## potassium strontium vanadate (KSrVO$_{4}$) (#62)
rSCAN results
remark: doubtful: it includes the strain energy of another functional's geometry
formation energy: -2.8 eV per atom

## TaNb$_{5}$C$_{2}$N$_{4}$ (#8)
PBE results
mean distance from Ta to its 3 nearest neighbours: 2.180 Å
mean distance from Nb to its 3 nearest neighbours: 2.139 Å

## CdPbSeTe(11$\bar{2}$0) surface (#156), 9.2 Å slab
optB88-vdW results
remark: doubtful: it includes the strain energy of another functional's geometry
surface energy: 0.3 J/m²

## FeB-type TiSi (Pnma), neutral Si vacancy, 32-atom cell, Ti-rich
PET-OMat-S (machine-learned potential) results
formation energy: 0.9 eV

## Zr$_{4}$CN$_{3}$ (#12)
PET-OMat-S (machine-learned potential) results
remark: without LO-TO splitting
highest zone-center phonon: 579 cm⁻¹

## MgAg$_{2}$ (#71), Mg-site Li, 1 in every 9 substituted
r2SCAN results
density of states within about 0.4 eV of the Fermi level: 0.250 states/eV per atom

## strontium cerate (SrCeO$_{3}$) (#156), (11$\bar{2}$0) face, 7.7 Å slab
HSE06 results
electron affinity: 1.6 eV

## In7GaTeSe7 (P3m1)
PBE+D3(BJ) results
lattice constant a: 4.042 Å
lattice constant c: 33.22 Å

## HfZrSn$_{2}$S$_{8}$ (#21)
r2SCAN results
remark: doubtful: the cell and its end members may not have kept one structure
energy of mixing from ZrSnS4 and HfSnS4 in the I-4m2 structure: 0.092 meV/atom

## wurtzite InAs (P63mc), (11-20) surface, 4.4 Å film
PBE results
mean distance to the nearest neighbour: 2.616 Å
distance between the film's outermost nuclei: 2.701 Å
shortest distance between two atoms: 2.616 Å

## InGa3As4 (Cm), Sn substituting for As (site 1 of 8), 1 in 24
r2SCAN results
remark: doubtful: it includes the strain energy of another functional's geometry
substitution energy: 1.7 eV

## LaNbGe$_{3}$ (#194)
r2SCAN results
density of states within about 0.4 eV of the Fermi level: 0.385 states/eV per atom

## ferroelectric LiTaO3 (R3c), (11-20) surface, 7.7 Å film
PBEsol results
calculated band gap: 3.2 eV
experiment: bulk LiTaO3 (R3c): band gap = 4.7 eV

## CaAl$_{2}$Si$_{2}$ (#164)
PET-OMAD-S (machine-learned potential) results
volume: 21 Å³ per atom
experiment: volume = 21.11 Å³/atom (diffraction)

## GeSiN2O (P21), (001) surface, 4.8 Å film
PBEsol results
electron affinity: 4.1 eV

## Cd5ZnSSe5 (Pm)
PBE+D3(BJ) results
calculated widest gap near the Fermi level: 0.533 eV
calculated gap between filled and empty levels: 0.533 eV

## ScGeSbTe4 (R3m)
r2SCAN results
remark: doubtful
density of states within about 0.4 eV of the Fermi level: 0.101 states/eV per atom

## CsSc$_{3}$Au$_{2}$Te$_{6}$ (#12)
LDA results
bulk modulus: 40 GPa

## carbon (C) (#227), (111) face, 14.4 Å thick hydrogen-passivated film
r2SCAN results
ionization energy: 3.5 eV

## Pb$_{2}$HfTiO$_{6}$ (#99), neutral vacancy on the O sublattice (next to 2 Hf), 30-atom supercell, referenced to the pure elements
SevenNet-l3i5 (machine-learned potential) results
formation energy: 5.4 eV

## gold (Au), slab cut parallel to the (110) plane, thickness of about 13 Å, with substitution of the outermost Au by Ag
LDA results
density of states within about 0.2 eV of the Fermi level: 0.278 states/eV per atom

## In3AlGa4As8 (Pm)
PET-OMAD-S (machine-learned potential) results
volume: 25 Å³ per atom

## BeZnS$_{2}$(11$\bar{2}$0) surface (#160), 3.6 Å slab
PBE results
calculated band gap: 4.0 eV

## ordered Ge$_{0.4}$Si$_{0.6}$ (#8), Si-site Sb (site 4 of 6), 1 in every 18 substituted
r2SCAN results
lattice constant a: 13.05 Å
lattice constant b: 3.940 Å
lattice constant c: 9.604 Å
mean distance from the doped site to its 4 nearest neighbours: 2.600 Å
change in volume per atom: 1.766 %